Cs2PdI6 in I4/mmm, (100) surface, 13.8 Å film
functional: PET-MAD-S 1.6 (machine-learned potential)
surface energy: 0.12 J/m²

NiFeB2 in Pmn21, (1 0 0) facet, 6.1-Å-thick slab
functional: RPBE
remark: doubtful: it includes the strain energy of another functional's geometry
surface energy: 2.72 J/m²

full-Heusler GaMnCo2
functional: PET-OMat-S (machine-learned potential)
formation energy: -0.25 eV per atom
experimental value: formation enthalpy = -0.312 eV/atom (powder, 298 K, high-temperature direct synthesis calorimetry)

Ti4SnZrHf2O16 in C2
functional: DFT-PBE
hole mass (harmonic mean over directions): 2.315 m_e
highest zone-centre vibration of the computed cell: 753.0 cm⁻¹

Cu2PdPt in C2/m, (0 1 0) facet, 8.2-Å-thick slab
functional: DFT-PBE
density of states within about 0.2 eV of the Fermi level: 0.805 states/eV per atom

wurtzite BeTe in P63mc, (11-20) surface, 8.0 Å film
functional: DFT-PBE
surface energy: 0.37 J/m²

trimanganese silicide in Fm-3m, (1 1 0) facet, 5.9-Å-thick slab
functional: PET-OMat-S (machine-learned potential)
surface energy: 2.29 J/m²

MoSeTe in R3m
functional: SevenNet-0+D3(BJ) (machine-learned potential)
remark: without LO-TO splitting
highest zone-center phonon: 280 cm⁻¹

trirutile-type magnesium ditantalate, (1 0 0) facet, 9.5-Å-thick slab
functional: DFT (LDA)
remark: doubtful: it includes the strain energy of another functional's geometry
surface energy: 1.46 J/m²

HfGeSi4N8 in I-4
functional: PET-MAD-S 1.6 (machine-learned potential)
highest zone-centre vibration of the computed cell: 960.2 cm⁻¹

Hf2SSe2Te in Pm
functional: rev-vdW-DF2
formation energy: -1.30 eV per atom

2H-molybdenum(IV) telluride, atomically thin sheet, 1 monolayer
functional: rev-vdW-DF2
mean distance to the nearest neighbour: 2.731 Å
height between the outermost atoms: 3.623 Å
lattice constant a: 3.539 Å